Ba₃FeBi₂O₉ [P-3m1], +6.75% shear strain between [11-20] and [1-100] / r2SCAN meta-GGA / density of states within about 0.4 eV of the Fermi level 0.088 states/eV per atom / spin polarisation near the Fermi level -14.87 % / largest spin moment on one atom 3.818 μB / energy relative to the unstrained cell 15.50 meV/atom / shear stress 4.898 GPa
Y2RuFeZn [Imm2] / optB88-vdW / density of states within about 0.2 eV of the Fermi level 0.795 states/eV per atom / spin polarisation near the Fermi level -18.75 % / largest spin moment on one atom 1.834 μB
ZrTi₂Pt₃Si₃ [P3m1], +2% biaxial strain in the (0001) plane, other dimensions held / GGA-PBEsol (remark: without LO-TO splitting) / top optical phonon 320 cm⁻¹
ZrNbAlC [P-6m2] / r2SCAN meta-GGA / volume 15.8 Å³ per atom
Y₆Co₄NiPd [I4/mmm], +2.4% uniaxial strain along [100], other dimensions held / r2SCAN+rVV10 / theoretical band gap 0.00 eV
face-centered cubic palladium, +1.2% uniaxial strain along [110] / EAM (force field) / volume 14.7 Å³ per atom [experiment: unstrained Pd (Fm-3m): volume 14.71 Å³/atom (diffraction)]
YHfInGa [F-43m] / rev-vdW-DF2 (remark: doubtful: it includes the strain energy of another functional's geometry) / energy of formation -0.28 eV per atom
AuAl₄Si [P4/mmm] / AM05 / volume 17.8 Å³ per atom
RbIBr₂ (rubidium dibromoiodide) [R-3m] / HSE06 hybrid DFT / theoretical band gap 3.01 eV
Nb₃VFe₄Sb₄ [P-43m] / GGA-PBEsol / bulk modulus 181 GPa
PbNbNO₂ [I4cm] / DD-RSH-CAM / theoretical band gap 2.16 eV
Heusler ZrNi2In [Fm-3m] / GGA-PBEsol (remark: without LO-TO splitting) / top optical phonon 202 cm⁻¹
AlInGa₄P₄Sb₂ [P1] / HSE06 hybrid DFT / energy of formation -0.39 eV per atom
GaPO₂S₂ [P1] / SevenNet-0 (machine-learned potential) / energy of formation -1.23 eV per atom
TaSi3C4 [R3m] / DFT-LDA (remark: doubtful: it includes the strain energy of another functional's geometry) / energy of formation -0.04 eV per atom
face-centered cubic aluminum, -3.6% uniaxial strain along [111], other dimensions held / OFR2 (remark: doubtful: the k-mesh, or the interpolation on it, may be too coarse) / energy relative to the unstrained cell 12.75 meV/atom / uniaxial stress, positive in tension -7.420 GPa
TaNbSi₂C₄ [P3m1] / PET-OMat-S (machine-learned potential) / shear modulus (Hill average) 80.77 GPa / Young's modulus (Hill average) 211.8 GPa / elastic constant C11 335.4 GPa / elastic constant C12 125.5 GPa / elastic constant C13 87.11 GPa / elastic constant C33 412.6 GPa
BaSrYAsO₆ [F-43m] / QSGW / theoretical smallest direct gap 7.120 eV
ScGa₂AlN₄ [Cmmm] / GW (G0W0@r2SCAN) / theoretical band gap 1.51 eV
L10 VIr [P4/mmm], +1% biaxial strain in the (100) plane / MACE-MPA-0 (machine-learned potential) (remark: without LO-TO splitting) / top optical phonon 204 cm⁻¹
GaY₂Ag [Fm-3m] / AM05 / density of states within about 0.2 eV of the Fermi level 0.835 states/eV per atom / mean Fermi velocity 2.398 10⁵ m/s
Rb₂N₃I [P4/mbm] / rMS-RPBEl / volume 31.2 Å³ per atom
MgLuZn [P-62m] / HSE06 hybrid DFT (remark: without LO-TO splitting) / top optical phonon 252 cm⁻¹
Ge₂N₂O [Cmc2₁], +1% uniaxial strain along [010] / r2SCAN meta-GGA / lattice constant a 9.308 Å / lattice constant b 5.832 Å / lattice constant c 5.121 Å / density 4.522 g/cm³ / mean distance to the nearest neighbour 1.784 Å / shortest distance from O to its first shell of neighbours 1.758 Å [experiment: Ge2N2O (Cmc21): a = 9.312, b = 5.755, c = 5.105 Å (diffraction, on the paper's own axes)]
Nb₂W₃Mo₄ [P-3m1], +0.5% biaxial strain in the (0001) plane / HISS / volume 16.0 Å³ per atom
SbTe3Se2 [Pm] / PET-OMAD-S (machine-learned potential) / elastic Debye temperature 144.4 K
HfZrN2 [P63/mmc] / PET-MAD-S 1.6 (machine-learned potential) / volume 11.9 Å³ per atom
Ti₅TaAu₂ [P-4m2] / PET-OMat-S (machine-learned potential) / elastic constant C44 64.50 GPa / Poisson's ratio (Hill average) 0.276 / longitudinal speed of sound in a polycrystal 4.997 km/s / transverse speed of sound in a polycrystal 2.781 km/s / elastic Debye temperature 359.5 K
Au2AgSn2 [P3m1] / SCAN+rVV10 / density of states within about 0.2 eV of the Fermi level 0.333 states/eV per atom
HfZrTiN₃ [P-6m2] / r2SCAN meta-GGA / resistivity from phonons at 300 K (in the basal plane) 43.24 μΩ cm / resistivity from phonons at 300 K (along c) 14.71 μΩ cm / electron-phonon coupling constant λ 0.432 / electrons' mean free path at 300 K 6.532 nm
Ga₄AlP₄As [Imm2], -0.8% biaxial strain in the (010) plane / HSE06 hybrid DFT / theoretical smallest direct gap 2.075 eV
IrCu₅ [R32] / DFT-LDA (remark: doubtful: it includes the strain energy of another functional's geometry) / energy of formation 0.10 eV per atom